First-principles data

## tetragonal Cd1 Ga2 Zr1 (space group P4/mmm)
SevenNet-l3i5 (machine-learned potential) results
formation energy: -0.4 eV per atom

## Ti6O (space group Cmmm)
WC results
formation energy: -0.9 eV per atom

## rhombohedral S2 Se2 Sn7 Te3 (space group R-3m), on the lattice of Pb7S2Se2Te3
HSE06 hybrid DFT results
theoretical smallest direct gap: 0.220 eV

## orthorhombic Cu1 Ga1 Se1 Te1 (space group I2_12_12_1)
HSE06 hybrid DFT results
theoretical band gap: 1.2 eV
experiment: Cu1 Ga1 Se1 Te1 (I-42d): band gap 1.5 eV (film, optical transmittance and reflectance)

## trigonal B2 Ga1 N1 P2 (space group P3m1)
r2SCAN meta-GGA results
hole mass (harmonic mean over directions): 0.359 m_e

## trigonal Ba1 Hf1 O8 V2 (space group P-3m1), +1% biaxial strain in the (10-10) plane
BEEF-vdW results
energy relative to the unstrained cell: 0.789 meV/atom
mean in-plane stress, positive in tension: 0.900 GPa

## Ag2SiSe3 (space group C2/c)
HISS results
theoretical smallest direct gap: 1.553 eV

## trigonal Al1 Ga1 S1 Se1 (space group P3m1), -3% biaxial strain in the (0001) plane
rev-vdW-DF2 results
theoretical band gap: 1.3 eV

## rhombohedral Co4 V3 Zn1 (space group R-3m), on the lattice of Ti3Co4Zn
PBEsol+DMFT results
largest lasting moment of a d shell in the paramagnet: 0.920 μB
largest instantaneous moment of a d shell: 2.001 μB
mass enhancement of the quasiparticles: 2.307

## CsHgSb (space group R3m)
DFT (PBEsol) results
density of states within about 0.2 eV of the Fermi level: 0.065 states/eV per atom
shear modulus (Hill average): 5.64 GPa
Young's modulus (Hill average): 15.51 GPa
elastic constant C11: 52.08 GPa
elastic constant C12: 23.73 GPa
elastic constant C13: 3.71 GPa

## tetragonal Ga1 In1 Pt5 (space group P4/mmm)
TM results
density of states within about 0.2 eV of the Fermi level: 0.697 states/eV per atom

## tetragonal Si2 Ti2 W1 (space group P4/mbm)
DFT-LDA results
formation energy: -0.8 eV per atom

## orthorhombic Ir5 Ta3 (space group Amm2), at 6 GPa
PET-MAD-S 1.6 (machine-learned potential) results
lowest optical phonon at the zone centre (negative if imaginary): 78.25 cm⁻¹

## orthorhombic Hf2 Sn1 (space group Cmmm), +2% biaxial strain in the (100) plane
HSEsol results
density of states within about 0.2 eV of the Fermi level: 0.513 states/eV per atom
energy relative to the unstrained cell: 7.104 meV/atom
mean in-plane stress, positive in tension: 2.732 GPa

## tetragonal La1 Si1 Zn1 (space group I-4m2), on the lattice of LaAuSi
HSE06 hybrid DFT results
density of states within about 0.2 eV of the Fermi level: 0.502 states/eV per atom

## hexagonal Sb2 Sn1 Ti6 (space group P-62m)
HSE06 hybrid DFT results
remark: doubtful: it includes the strain energy of another functional's geometry
formation energy: -0.4 eV per atom

## monoclinic O8 P2 Sr1 Ti1 (space group C2/m)
r2SCAN+D3(BJ)-ATM results
formation energy: -3.0 eV per atom

## tetragonal Co2 Ti3 Zn1 (space group P4/mmm)
MVS results
density of states within about 0.2 eV of the Fermi level: 0.933 states/eV per atom

## tetragonal Al1 Pd8 (space group I4/mmm)
HSE12 results
volume: 15 Å³ per atom

## Ta2PtPd (space group Amm2), on the lattice of Zr2PtPd
DFT (PBEsol) results
density of states within about 0.2 eV of the Fermi level: 1.157 states/eV per atom
mean Fermi velocity: 2.412 10⁵ m/s
Drude plasma energy (mean over directions): 3.635 eV
resistivity times mean free path, ρλ (mean over directions): 11.68 10⁻¹⁶ Ω m²

## Hf2Zr2Co4ZnCd (space group C2)
BEEF-vdW results
volume: 16 Å³ per atom

## rhombohedral Pb5 Si1 Sn2 (space group R3m)
HSE06 hybrid DFT results
theoretical band gap: 0.0 eV

## orthorhombic Ag1 Br4 Cu2 K1 (space group I222)
HSE06 hybrid DFT results
volume: 31 Å³ per atom

## monoclinic S3 Zr1 (space group P2_1/m)
GFN1-xTB (tight binding) results
remark: doubtful: it relaxed to a cell whose proportions differ from the given one's by over 8%; without LO-TO splitting
highest zone-center phonon frequency: 478 cm⁻¹
experiment: highest zone-centre phonon 527 cm⁻¹ (298 K, Ag mode, Raman)

## trigonal Hg2 Mg4 Se1 Te5 (space group P3m1)
SOGGA results
elastic constant C44: 9.32 GPa
Poisson's ratio (Hill average): 0.375
longitudinal speed of sound in a polycrystal: 3.240 km/s
transverse speed of sound in a polycrystal: 1.449 km/s
elastic Debye temperature: 152.6 K

## orthorhombic Sb2 Te3 (space group Fdd2)
r2SCAN meta-GGA results
remark: doubtful: the gap is so narrow that the bands may be inverted
mean electron effective mass: 0.14 electron masses

## rhombohedral Ge1 Ni1 Sb1 (space group R-3m), on the lattice of NiSnSb
DFT (PBEsol) results
density of states within about 0.2 eV of the Fermi level: 0.611 states/eV per atom
Drude plasma energy (mean over directions): 5.610 eV
Drude plasma energy (in the basal plane): 5.453 eV
Drude plasma energy (along c): 5.912 eV
resistivity times mean free path, ρλ (mean over directions): 10.58 10⁻¹⁶ Ω m²
resistivity times mean free path, ρλ (in the basal plane): 11.11 10⁻¹⁶ Ω m²

## tetragonal Hf3 Te2 (space group I4/mmm), -0.75% biaxial strain in the (001) plane
r2SCAN+D3(BJ) results
density of states within about 0.2 eV of the Fermi level: 0.405 states/eV per atom
energy relative to the unstrained cell: 2.147 meV/atom
mean in-plane stress, positive in tension: -1.759 GPa

## hexagonal Mn1 Ni5 (space group P-6m2)
PET-OMat-S (machine-learned potential) results
bulk modulus: 194 GPa

## PtAg3 (space group Pm-3m), +2% biaxial strain in the (111) plane
PET-OMAD-S (machine-learned potential) results
lowest optical phonon at the zone centre (negative if imaginary): 107.3 cm⁻¹

## cubic Co1 Nb1 Si1 (space group F-43m), +3% uniaxial strain along [111]
PET-OMat-S (machine-learned potential) results
mean lattice thermal conductivity at 300 K: 27.14 W/(m K)
lattice thermal conductivity across the c axis at 300 K: 27.67 W/(m K)
lattice thermal conductivity along the c axis at 300 K: 26.08 W/(m K)
mean lattice thermal conductivity at 300 K with a single isotope of each element: 27.26 W/(m K)

## monoclinic As3 Cu1 Pb2 (space group Cc), -1.5% biaxial strain in the (010) plane
DFT (PBEsol) results
lowest optical phonon at the zone centre (negative if imaginary): 28.90 cm⁻¹